First-principles data

EV93 predicts that Ag1 Au1 Br5 in C2/m ((100) in-plane biaxial strain of +0.8%) has a computed band gap Eg of 0.0 eV.
DFT-PBEsol predicts that Ge2 Mn1 Y1 in Cmcm (remark: not the ground state) has a wavenumber of the lowest-lying optical phonon at the Brillouin zone centre (negative if imaginary) of 57.99 cm⁻¹.
WC predicts that Cr1 Mn1 Pt6 in P4/mmm has a density of states N(E) averaged over approximately EF ± 0.2 eV of 1.151 states/eV per atom, a spin polarisation in the vicinity of the Fermi level of 48.67 % and a maximum spin magnetic moment on a single atom of 3.873 Bohr magnetons.
PET-OMat-S (machine-learned potential) gives Nb1 O4 Y1 in P-4m2 a volume of 12 Å3/atom. In experiments on Nb1 O4 Y1 (C2/c), the volume is 12.36 Å³/atom (diffraction).